Computed values

Compound  Space group  System  Theory  Remark  Result  lab value
rhombohedral In<sub>4</sub>HgAs<sub>4</sub>S  R3m  -  r²SCAN  doubtful: the gap is so narrow that the bands may be crossed or inverted  theoretical smallest direct gap 0.019 eV  -
kesterite-type SnZnCu<sub>2</sub>S<sub>4</sub>  -  biaxially strained by +2.4% in the (110) plane, cell otherwise fixed  BEEF-vdW  doubtful: the gap is so narrow that the bands may be crossed or inverted  theoretical smallest direct gap 0.066 eV  -
Cs2AgBiCl6 double perovskite  Fm-3m  -2.25% biaxial strain in the (001) plane, other dimensions held  GGA-PBEsol  -  theoretical smallest direct gap 2.621 eV  -
rhombohedral strontium copper fluoride SrCu<sub>6</sub>F<sub>8</sub>  R-3  -  evGW0@r²SCAN  -  theoretical smallest direct gap 1.958 eV  -
4H-SnS<sub>2</sub>  -  pressurized to 2 GPa  DD-RSH-CAM  -  theoretical smallest direct gap 2.472 eV; median optical excitation energy 6.585 eV  SnS2 (P-3m1) at ambient pressure: smallest direct gap 2.88 eV (optical measurement)
monoclinic scandium gallium aluminum nitride ScGa<sub>3</sub>Al<sub>3</sub>N<sub>7</sub>  Cm  -4.5% [010] uniaxial strain  mBJ  -  theoretical smallest direct gap 3.784 eV  -
C8H20AuF6N4P  C2/m  -  HSE06+D3  doubtful: the k-points may have missed a band edge, or a crossing of bands  theoretical smallest direct gap 4.853 eV  -
hexagonal FeN<sub>3</sub>O<sub>3</sub>Br  P6<sub>3</sub>mc  pressurized to 1 GPa  DD-r²SCANH  -  theoretical smallest direct gap 3.810 eV  -
hexagonal barium fluoride BaF<sub>2</sub>  P6<sub>3</sub>/mmc  -  LDA  -  theoretical smallest direct gap 5.913 eV  BaF2 (fluorite, Fm-3m): smallest direct gap 11.0 eV (single crystal, Γ15-Γ1 interband transition, above exciton peak, reflection spectra)
monoclinic cesium gold copper telluride Cs<sub>2</sub>AuCuTe<sub>2</sub>  C2/m  in the unit cell of Rb<sub>2</sub>AuCuTe<sub>2</sub>  GGA-PBEsol  -  theoretical smallest direct gap 1.227 eV  -
zinc-blende BeO  -  -  PBEsol+D3(BJ)  -  theoretical smallest direct gap 7.382 eV  BeO (P63mc): band gap 10.5 eV
triclinic C<sub>8</sub>H<sub>14</sub>O<sub>6</sub>Se<sub>2</sub>  P-1  in the unit cell of C<sub>8</sub>H<sub>14</sub>O<sub>6</sub>S<sub>2</sub>  B3LYP+SOC  -  theoretical smallest direct gap 6.246 eV  -
orthorhombic C<sub>7</sub>H<sub>9</sub>N  Fdd2  pressurized to 2 GPa  LDA  -  theoretical smallest direct gap 3.724 eV  -
rhombohedral scandium gallium aluminum nitride Sc<sub>3</sub>Ga<sub>2</sub>Al<sub>2</sub>N<sub>7</sub>  R3m  in the unit cell of Sc<sub>3</sub>In<sub>2</sub>Al<sub>2</sub>N<sub>7</sub>  HSE06  -  theoretical smallest direct gap 2.475 eV  -
PbS  Cmcm  at 2 GPa  rev-vdW-DF2  -  theoretical smallest direct gap 0.995 eV  PbS (rocksalt, Fm-3m) at ambient pressure: smallest direct gap 0.41 eV (300 K)
tetragonal silver aluminum indium selenide AgAl<sub>3</sub>In<sub>2</sub>Se<sub>8</sub>  P-4  -  HSE12  -  theoretical smallest direct gap 2.302 eV; median optical excitation energy 6.722 eV  -
trigonal NaLiZnS2  P3m1  constrained to the NaLiZnSe2 lattice  HSE06  -  theoretical smallest direct gap 2.623 eV; orientationally averaged effective hole mass (harmonic average) 0.752 m_e  unstrained NaLiZnS2 (alloy, P-3m1): band gap 3.41 eV (UV-Vis transmission)
orthorhombic GeO<sub>2</sub>  Pbca  -  GGA-PBEsol  -  theoretical smallest direct gap 1.990 eV  GeO2 (rutile, P42/mnm): band gap 4.6 eV (single crystal, spectroscopic ellipsometry)
orthorhombic Mg<sub>3</sub>P<sub>2</sub>O<sub>8</sub>  Cmce  (001) in-plane biaxial strain of +1%  HSE06  -  theoretical smallest direct gap 7.353 eV  -
tetragonal Fr<sub>2</sub>AsOF<sub>5</sub>  I4mm  -0.8% [110] uniaxial strain  HSE06  -  theoretical smallest direct gap 5.264 eV  -
β-CuCNS  R3m  +0.8% [11-20] uniaxial strain  HSE06  -  theoretical smallest direct gap 3.663 eV; orientationally averaged effective hole mass (harmonic average) 0.697 m_e; ΔE vs. the undeformed cell 0.001 meV atom⁻¹; stress along the uniaxial loading direction (positive for tension) 0.045 GPa  CuCNS (rhombohedral beta-CuCNS, R3m): smallest direct gap 3.84 eV (film, UV-vis absorption)
BeAs2  P21/c  at 5 GPa  PBEsol0  -  theoretical smallest direct gap 2.093 eV  -
hexagonal lithium barium silver arsenide LiBa<sub>2</sub>AgAs<sub>2</sub>  P-6m2  -  GGA-PBEsol  -  theoretical smallest direct gap 0.473 eV  -
monoclinic Sr<sub>2</sub>As<sub>2</sub>O<sub>2</sub>S<sub>3</sub>  C2/m  -  HSE06  -  theoretical smallest direct gap 1.978 eV  -